First-principles data

ZnW2O2S5(100) (C2, no. 5), against: water | r2SCAN+rVV10 | semilocal ionisation energy: 7.11 eV | semilocal electron affinity: 5.52 eV
SbO(AsO4) (C2/c, no. 15), (110)-oriented surface | r2SCAN+rVV10 | semilocal ionisation energy: 10.64 eV | semilocal electron affinity: 7.71 eV
chalcopyrite copper aluminum disulfide(101) | r2SCAN | semilocal ionisation energy: 5.58 eV | semilocal electron affinity: 3.33 eV
AlAsO3 (aluminum arsenite) (R-3, no. 148), (0001)-oriented surface | r2SCAN+rVV10 | semilocal ionisation energy: 6.04 eV | semilocal electron affinity: 1.82 eV
Cd2Ga2S5(101) (C2, no. 5) | r2SCAN+rVV10 | semilocal ionisation energy: 6.68 eV | semilocal electron affinity: 4.33 eV
α-germanium monosulfide(100), against: water | r2SCAN+rVV10 | semilocal ionisation energy: 4.96 eV | semilocal electron affinity: 3.67 eV [expt.: GeS (Pnma): electron affinity 4.11 eV (photoemission ionisation energy minus band gap); GeS (orthorhombic (GeS-type, Pnma)): ionisation energy 5.7 eV (photoemission)]
HgZnO2(10-10) (P63/mmc, no. 194) | r2SCAN+rVV10 | semilocal ionisation energy: 5.91 eV | semilocal electron affinity: 4.87 eV
TlI (I4/mmm), (001) surface | r2SCAN+rVV10 | semilocal ionisation energy: 5.60 eV | semilocal electron affinity: 3.25 eV [expt.: TlI (Cmcm): ionisation energy 5.6 eV (photoelectric emission), electron affinity 3 eV (p-type)]